Simulation summary

Np₃LaRb₄S₈ [R-3m] / r2SCAN+rVV10 / mean atomic volume: 29 Å^3/atom
Er₂Cs₃I₉ [P6₃/mmc] / r2SCAN+rVV10 / mean atomic volume: 45 Å^3/atom [experiment: volume 46.21 Å³/atom (diffraction)]
GaCr₂V₆ [C2/m] / r2SCAN / mean atomic volume: 13 Å^3/atom
DyOI [P4/nmm] / r2SCAN+rVV10 / mean atomic volume: 23 Å^3/atom